{"formula": "trigonal ZnSb4Te7", "sg": "P-3m1, no. 164", "xc": "HSE", "computed VBM–CBM gap [eV]": 0.24}
{"formula": "monoclinic GaSbO4", "sg": "C2/m, no. 12", "xc": "HSE", "computed VBM–CBM gap [eV]": 3.22}
{"formula": "tetragonal Ag2InGaTe4", "sg": "I-42m, no. 121", "xc": "B1WC", "computed VBM–CBM gap [eV]": 0.67, "observed": "AgGa0.5In0.5Te2 (alloy, I-42d): band gap = 1.12 eV (film, 295 K, optical absorption edge)"}
{"formula": "BC8 Si", "xc": "LDA", "computed VBM–CBM gap [eV]": 0.00, "observed": "band gap = 0.03 eV (BC8, direct)"}
{"formula": "rhombohedral SiNH6F", "sg": "R3m, no. 160", "xc": "B3PW91", "computed VBM–CBM gap [eV]": 7.09}
{"formula": "orthorhombic TlPbI2Br", "sg": "Pmmm, no. 47", "case": "at a pressure of 0.5 GPa", "xc": "GGA-PBEsol", "computed VBM–CBM gap [eV]": 0.58}
{"formula": "rhombohedral Ti7Ni6", "sg": "R-3m, no. 166", "xc": "GGA-PBEsol", "computed VBM–CBM gap [eV]": 0.00}
{"formula": "rhombohedral Al2SnI6", "sg": "R3, no. 146", "case": "in the Ga2SnI6 lattice", "xc": "B3PW91", "computed VBM–CBM gap [eV]": 3.20}
{"formula": "trigonal Ti6In2N", "sg": "P-3m1, no. 164", "case": "at a pressure of 4.5 GPa", "xc": "HSE", "computed VBM–CBM gap [eV]": 0.00}
{"formula": "monoclinic Ta2Re4W", "sg": "C2/m, no. 12", "xc": "HSE", "computed VBM–CBM gap [eV]": 0.00}
{"formula": "monoclinic Cs2Cu2ZrTe4", "sg": "P2, no. 3", "case": "ordered C222 structure with 100% unlike-atom pairs", "xc": "HSE", "computed VBM–CBM gap [eV]": 1.99}
{"formula": "La12Sn3Al", "sg": "P4/mmm", "case": "on the lattice of La12Zn3Al", "xc": "HSE", "computed VBM–CBM gap [eV]": 0.00}
{"formula": "B19 WIr", "sg": "Pmma, no. 51", "case": "applied [001]–[100] shear of +3.38%", "xc": "HISS", "computed VBM–CBM gap [eV]": 0.00}
{"formula": "chalcopyrite AgGaS2", "case": "ε_[100] = +2%, uniaxial", "xc": "SOGGA11", "computed VBM–CBM gap [eV]": 1.36, "observed": "unstrained AgGaS2 (I-42d): band gap = 2.7 eV (300 K, thermal gap)"}
{"formula": "orthorhombic BaCr2O5", "sg": "Pmmn, no. 59", "case": "ε_[001] = +4.5%, uniaxial", "xc": "HISS", "computed VBM–CBM gap [eV]": 3.85}
{"formula": "monoclinic In5AlGa2PAs7", "sg": "Pm, no. 6", "xc": "HSE", "computed VBM–CBM gap [eV]": 0.82}